Simulation summary

Q: What does PET-OMAD-S (machine-learned potential) give for rock-salt SnS (Fm-3m)?
A: The G_H is 25.14 GPa, the E_Hill is 66.43 GPa, the C11 is 150.2 GPa, the C12 is 17.84 GPa, the C44 is 11.36 GPa and the ν_H is 0.321.
In the lab, SnS (Pnma) shows a shear modulus of 23.11 GPa (polycrystal, 97% dense, ultrasonic speeds), a Young's modulus of 39.6 GPa (ultrasonic pulse echo) and a Poisson's ratio of 0.251 (polycrystal, 97% dense, ultrasonic longitudinal and transverse speeds).

Task: estimate the rev-vdW-DF2 result for B2NP (P-6m2, No. 187).
Answer: G_H 43.84 GPa, E_Hill 113.3 GPa, C11 438.5 GPa, C12 228.8 GPa, C13 0.19 GPa and C33 33.09 GPa

Task: estimate the PBEsol result for Li2CaSrH6 (P4/mmm, No. 123).
Answer: G_H 52.66 GPa, E_Hill 115.9 GPa, C11 124.0 GPa, C12 11.11 GPa and C13 9.61 GPa

Q: What does AM05 give for LiLaCdP2 (Pmmm)?
A: The G_H is 41.31 GPa, the E_Hill is 103.7 GPa, the ν_H is 0.255, the polycrystalline P-wave velocity is 4.773 km/s, the S-wave velocity of the polycrystalline material is 2.738 km/s and the θ_D from the mean sound velocity is 337.6 K.

Task: estimate the SevenNet-l3i5 (machine-learned potential) result for Ag2TaSbO6 (R-3, No. 148).
Answer: G_H 74.75 GPa, E_Hill 196.7 GPa, C11 281.9 GPa, C12 120.8 GPa, C13 134.7 GPa and C33 255.4 GPa

Task: estimate the PBE result for platinum diphosphide (PtP2) (Pa-3, No. 205) (on the lattice of PtAs2).
Answer: G_H 81.81 GPa, E_Hill 174.5 GPa, C11 203.1 GPa, C12 -0.95 GPa and C44 70.55 GPa

Task: estimate the PET-OMat-S (machine-learned potential) result for CeAg2Ga2 (I4/mmm).
Answer: G_H 25.35 GPa, E_Hill 66.64 GPa, C11 82.87 GPa, C12 33.32 GPa, C13 58.09 GPa and C33 89.60 GPa

Task: estimate the PET-OMat-S (machine-learned potential) result for Pt2Pd2Si3Ge (Pm, No. 6).
Answer: G_H 59.55 GPa, E_Hill 157.7 GPa, ν_H 0.325, polycrystalline P-wave velocity 4.762 km/s, S-wave velocity of the polycrystalline material 2.427 km/s and θ_D from the mean sound velocity 324.0 K

Task: estimate the LDA result for Mg2AsBr (R3m, No. 160) (remark: doubtful).
Answer: G_H 8.93 GPa, E_Hill 24.37 GPa, C11 58.90 GPa, C12 40.53 GPa, C13 13.87 GPa and C33 35.66 GPa

Q: What does MACE-MPA-0 (machine-learned potential) give for Ti3Ta3Al2C4 (P3m1)?
A: The G_H is 127.1 GPa, the E_Hill is 312.7 GPa, the C11 is 386.1 GPa, the C12 is 113.5 GPa, the C13 is 109.8 GPa and the C33 is 310.0 GPa.

Q: What does PET-OMat-S (machine-learned potential) give for Ru11Ni (P-6m2, No. 187)?
A: The G_H is 161.6 GPa, the E_Hill is 407.3 GPa, the C11 is 512.6 GPa, the C12 is 168.6 GPa, the C13 is 158.1 GPa and the C33 is 556.7 GPa.

Task: estimate the SevenNet-0+D3(BJ) (machine-learned potential) result for La2YAlO6 (R-3).
Answer: G_H 49.12 GPa, E_Hill 132.0 GPa, C11 248.8 GPa, C12 116.2 GPa, C13 81.36 GPa and C33 222.7 GPa

Task: estimate the LDA result for wurtzite magnesium telluride.
Answer: G_H 11.59 GPa, E_Hill 31.62 GPa, C11 55.48 GPa, C12 32.99 GPa and C13 28.05 GPa

Q: What does CHGNet 0.3.0 (machine-learned potential) give for Rh (Fm-3m)?
A: The G_H is 55.98 GPa, the E_Hill is 155.2 GPa, the C11 is 273.2 GPa, the C12 is 203.8 GPa, the C44 is 77.12 GPa and the ν_H is 0.386.
Measurements on it find a shear modulus of 150 GPa (298 K), a Young's modulus of 386.4 GPa (298 K), a C11 of 412.6 GPa (single crystal, 300 K), a C12 of 194 GPa (fcc, 300 K), a C44 of 184 GPa (single crystal) and a Poisson's ratio of 0.26 (fcc).

Q: What does MACE-MPA-0 (machine-learned potential) give for Ba2FeWO6 double perovskite (Fm-3m, No. 225)?
A: The G_H is 18.95 GPa, the E_Hill is 53.87 GPa, the C11 is 115.6 GPa, the C12 is 112.5 GPa, the C44 is 55.95 GPa and the ν_H is 0.421.

Q: What does PET-OMat-S+D3(BJ) (machine-learned potential) give for BiSbSe2Te (R3m)?
A: The G_H is 16.40 GPa, the E_Hill is 42.02 GPa, the C11 is 65.55 GPa, the C12 is 17.93 GPa, the C13 is 25.66 GPa and the C33 is 32.46 GPa.

Q: What does PET-OMat-S (machine-learned potential) give for AgNiAl2 (R3m, No. 160)?
A: The G_H is 38.83 GPa, the E_Hill is 103.6 GPa, the C11 is 147.3 GPa, the C12 is 86.76 GPa, the C13 is 68.72 GPa and the C33 is 196.2 GPa.

Task: estimate the PBEsol result for Li8GeO6 (R-3, No. 148).
Answer: G_H 67.75 GPa, E_Hill 167.8 GPa, C11 198.9 GPa, C12 70.16 GPa and C13 57.90 GPa

Q: What does PET-OMat-S (machine-learned potential) give for LaSc2N3 (P-3m1, No. 164)?
A: The G_H is 100.4 GPa, the E_Hill is 247.6 GPa, the C11 is 268.4 GPa, the C12 is 86.99 GPa, the C13 is 86.69 GPa and the C33 is 343.6 GPa.

Q: What does PBEsol give for beta-gallium nitride?
A: The G_H is 106.6 GPa, the E_Hill is 269.0 GPa, the C11 is 271.1 GPa, the C12 is 146.9 GPa and the C44 is 153.0 GPa.
Experiment gives GaN (F-43m) a C11 of 285 GPa (4.7 K, picosecond acoustics). Experiment gives GaN (F-43m) a Young's modulus of 293 GPa (film, Berkovich nanoindentation), a C12 of 149 GPa (film, 515 nm, 295 K, surface Brillouin scattering) and a C44 of 157.7 GPa (film, 515 nm, 295 K, surface Brillouin scattering). Experiment gives GaN (wurtzite, P63mc) a shear modulus of 121 GPa (single crystal, indentation).

Task: estimate the PBEsol result for wurtzite indium phosphide.
Answer: G_H 31.94 GPa, E_Hill 82.62 GPa, C11 112.9 GPa, C12 48.90 GPa and C13 36.57 GPa
Experiment gives InP (F-43m) a shear modulus of 34 GPa and a Young's modulus of 86 GPa.

Task: estimate the LDA result for B3 zinc oxide.
Answer: G_H 42.38 GPa, E_Hill 117.0 GPa, C11 190.2 GPa, C12 149.3 GPa and C44 68.67 GPa
In experiments on ZnO (P63mc), the Young's modulus is 120 GPa (303 K). In experiments on ZnO (zincite, P63mc), the shear modulus is 44.2 GPa (polycrystal, 298 K, 99% dense, ultrasonic interferometry).

Q: What does PBEsol give for Cd3HgSe4 (P-43m, No. 215)?
A: The G_H is 15.20 GPa, the E_Hill is 41.59 GPa, the C11 is 64.06 GPa, the C12 is 46.88 GPa, the C44 is 22.27 GPa and the ν_H is 0.368.

Q: What does MACE-MPA-0 (machine-learned potential) give for pyrite iridium oxide?
A: The G_H is 120.1 GPa, the E_Hill is 312.6 GPa, the C11 is 406.1 GPa, the C12 is 190.1 GPa, the C44 is 129.0 GPa and the ν_H is 0.301.